formula & symmetry & theory & result & measured \\
\hline
rock-salt BaS & Fm$\bar{3}$m & PBEsol & hole mass (harmonic mean over directions) 0.557 m_e; shear modulus (Hill average) 26.01 GPa; Young's modulus (Hill average) 65.79 GPa; elastic constant C11 104.7 GPa; elastic constant C12 17.66 GPa & - \\
TlScSe2 & I4/mcm & r2SCAN & calculated smallest direct gap 1.643 eV & - \\
zinc-blende BN & - & PBE0@PBE & calculated smallest direct gap 11.34 eV & BN (hexagonal (h-BN), P63/mmc): smallest direct gap = 6.45 eV (film, doped, 300 K, photocurrent excitation spectroscopy) \\
ordered MoAs$_{0.5}$P$_{0.5}$ & P$\bar{6}$m2 & r2SCAN & bulk modulus 212 GPa & - \\